Calculated properties

We ran DFT-r2SCAN on W25N36 (P321) (no spin) and found that its volume is 11 Å³/atom. When tetragonal thallium oxide (TlO₂) (I4/mmm, no. 139) is calculated with DFT-r2SCAN, the volume is 13 Å³/atom. We ran DFT-r2SCAN on tetragonal barium praseodymium nickel oxide (BaPr₂NiO₅) (P4/mbm, no. 127) and found that its volume is 15 Å³/atom. In experiments on BaPr2NiO5 (Immm), the volume is 14.85 Å³/atom (diffraction). When orthorhombic magnesium nickel phosphide (MgNiP) (Pnma, no. 62) is calculated with DFT-r2SCAN, the volume is 13 Å³/atom. We ran DFT-r2SCAN on cubic Th-Pt compound ThPt₆₃ (Fm3̄m, no. 225) and found that its volume is 16 Å³/atom. When SrIr2P2 (Pnma) is calculated with r²SCAN+rVV10, the volume is 17 Å³/atom. When triclinic Hf₇AlGe₁₅AsO₄₈ (P1, no. 1) (spin-paired calculation) is calculated with DFT-r2SCAN, the volume is 14 Å³/atom. We ran r²SCANh on Zn3Be9PoSe11 (P3m1) and found that its volume is 19 Å³/atom. We ran DFT-r2SCAN on orthorhombic Li₂Si₄O₉ (Ccc2, no. 37) and found that its volume is 12 Å³/atom. When Na3Ga3As4O12 (I-43d) is calculated with DFT-r2SCAN, the volume is 17 Å³/atom. When tetragonal lanthanum chromium thorium nitride (La₁₁Cr₄ThN₂₀) (P422, no. 89) is calculated with DFT-r2SCAN, the volume is 15 Å³/atom. When monoclinic CdAg₂SiTeS₃ (Cm, no. 8) is calculated with r²SCAN+rVV10, the volume is 24 Å³/atom. We ran DFT-r2SCAN on rhombohedral HfSi₂P₄ (R3m, no. 160) and found that its volume is 21 Å³/atom. When Ta3C2As2 (R-3m) is calculated with DFT-r2SCAN, the volume is 14 Å³/atom. We ran r²SCANh on triclinic Sn₇HfAlGa₁₅O₄₀ (P1, no. 1) and found that its volume is 12 Å³/atom. When rhombohedral sodium tantalum oxide (NaTaO₃) (R3̄, no. 148) is calculated with DFT-r2SCAN, the volume is 13 Å³/atom. In the lab, NaTaO3 (Pnma) shows a volume of 11.74 Å³/atom (diffraction).